Calculated properties

Sr₂PI (space group R3̄m, #166) was studied in PET-OMat-S+D3(BJ) (machine-learned potential), where its directionally averaged lattice thermal conductivity κL at 300 K equals 2.414 W m⁻¹ K⁻¹, its κL (⊥ c, 300 K) equals 2.731 W m⁻¹ K⁻¹, its κL,c(300 K) equals 1.782 W m⁻¹ K⁻¹ and its Tr(κL)/3 at 300 K with zero isotopic mass variance equals 2.419 W m⁻¹ K⁻¹. Within PBEsol, face-centered cubic lanthanum (+1% biaxial strain in the (001) plane) is found to have a density of states N(E) averaged over approximately EF ± 0.2 eV of 1.805 states/eV per atom, an average vF of 4.567 10⁵ m/s, a direction-averaged ωp of 5.993 eV, an unscreened plasma energy in the basal plane of 5.978 eV, a Drude ħω_p (c-axis component) of 6.021 eV and a bulk resistivity × MFP, directional mean of 6.961 10⁻¹⁶ Ω m². cubic cesium potassium antimonide was studied in GW (G₀W₀@LDA), where its theoretical E_gap equals 1.51 eV. As measured, it has a band gap of 1.0 eV (cubic, AlCu2Mn type, p-type). Cu4Br3Cl (space group P-43m) was studied in GFN1-xTB (tight binding), where its longitudinal sound speed in the polycrystalline material equals 3.834 km s⁻¹, its speed of sound (shear waves, polycrystal) equals 1.585 km s⁻¹ and its Debye temperature from elastic constants equals 186.4 K. Within PET-OMat-S+D3(BJ) (machine-learned potential), 3R-silver indium oxide (at 16 GPa) is found to have an atomic volume of 13.3 Å³/atom. Experimentally, AgInO2 (R-3m) at ambient pressure has a volume of 14.63 Å³/atom (diffraction). SiC (space group P3m1) (+1.5% biaxial strain in the (0001) plane) was studied in PBEsol, where its G_VRH equals 162.9 GPa, its Young's modulus (Voigt–Reuss–Hill average) equals 378.2 GPa, its C11 equals 439.2 GPa, its C12 equals 65.32 GPa and its C13 equals 46.41 GPa. As measured, unstrained SiC (phase not stated) has a shear modulus of 165 GPa and a Young's modulus of 470 GPa (whisker). NaCl-type scandium monosulfide (+3% biaxial strain in the (111) plane, other dimensions held) was studied in RPBE, where its density of states N(E) averaged over approximately EF ± 0.2 eV equals 0.615 states/eV per atom, its average vF equals 6.358 10⁵ m/s, its direction-averaged ωp equals 5.954 eV, its unscreened plasma energy in the basal plane equals 5.959 eV, its Drude ħω_p (c-axis component) equals 5.945 eV and its bulk resistivity × MFP, directional mean equals 9.438 10⁻¹⁶ Ω m². Within PET-OMAD-S (machine-learned potential), MgAgP (space group F-43m) is found to have a lowest q = 0 optical phonon frequency ν_opt (minus sign if imaginary) of 167.6 cm⁻¹. Within r²SCAN+rVV10, brucite MgH₂O₂ (space group P3̄m1, #164) (+2% biaxial strain in the (0001) plane) is found to have an atomic volume of 8.0 Å³/atom. When unstrained MgH2O2 (P-3m1) is measured, the volume is 8.15 Å³/atom (diffraction). B2 ZrRu was studied in PBEsol, where its density of states N(E) averaged over approximately EF ± 0.4 eV equals 0.376 states/eV per atom, its G_VRH equals 84.26 GPa, its Young's modulus (Voigt–Reuss–Hill average) equals 221.6 GPa, its C11 equals 354.8 GPa, its C12 equals 121.8 GPa and its C44 equals 67.68 GPa. Within PET-OMAD-S (machine-learned potential), rock-salt LaSb (space group Fm-3m) is found to have a C11 of 127.1 GPa, a C12 of 24.67 GPa and a C44 of -2.45 GPa. Within LDA, BeHgS2 (space group P-4m2) is found to have a lowest q = 0 optical phonon frequency ν_opt (minus sign if imaginary) of 70.88 cm⁻¹.